{"compound": "Ba3P3O10Cl", "space_group": "Pca21", "method": "r2SCANh", "E_form [eV per atom]": -3.0}
{"compound": "CdSb-type zinc monoarsenide", "system": "based on the r2SCAN crystal structure", "expt.": "band gap 0.9 eV (diffuse reflectance)", "method": "r2SCANh", "computed bandgap energy [eV]": 1.0}
{"compound": "cubic BaZrO3", "space_group": "Pm-3m", "expt.": "static permittivity 40 (ceramic, at 7 GHz)", "method": "HSE06+D3", "static relative permittivity": 47}
{"compound": "Td-tungsten telluride", "method": "MS2", "V/N [Å^3/atom]": 27}
{"compound": "orthorhombic lithium tetrahydroborate", "method": "optB88-vdW", "lattice parameter a [Å]": 6.924, "lattice constant b [Å]": 4.381, "cell length c [Å]": 6.618}
{"compound": "KBH₄ (potassium tetrahydroborate)", "space_group": "P4₂/nmc, no. 137", "expt.": "KBH4 (Fm-3m): formation enthalpy -55.5 kcal/mol (298 K)", "method": "RPBE", "E_form [eV per atom]": -0.4}
{"compound": "rock-salt lithium bromide", "space_group": "Fm3̄m, no. 225", "expt.": "volume 20.81 Å³/atom (diffraction)", "method": "r²SCAN", "V/N [Å^3/atom]": 21}
{"compound": "B19 MoPt", "method": "r2SCAN-L", "V/N [Å^3/atom]": 15}
{"compound": "SrTa2O6", "space_group": "Pnma", "system": "on the r2SCAN structure", "expt.": "band gap 4.4 eV (powder, diffuse-reflection absorption spectroscopy)", "method": "HISS", "computed bandgap energy [eV]": 5.7}
{"compound": "CaAlSiN₃ (calcium aluminum silicon nitride)", "space_group": "Cc, no. 9", "expt.": "CaAlSiN3 (orthorhombic, Cmc21): band gap 4.91 eV", "method": "HSE06+D3", "computed bandgap energy [eV]": 4.8}
{"compound": "KI", "space_group": "Fm-3m", "expt.": "C44 3.7 GPa (295 K)", "method": "vdW-DF-cx", "stiffness matrix element C33 [GPa]": 29.8, "stiffness matrix element C44 [GPa]": 3.4, "stiffness matrix element C66 [GPa]": 3.4}
{"compound": "MnSn2", "space_group": "I4/mcm", "expt.": "ordered moment 2.33 μB (for Mn)", "method": "DFT-LDA", "m_spin(Mn) [μB]": 1.94}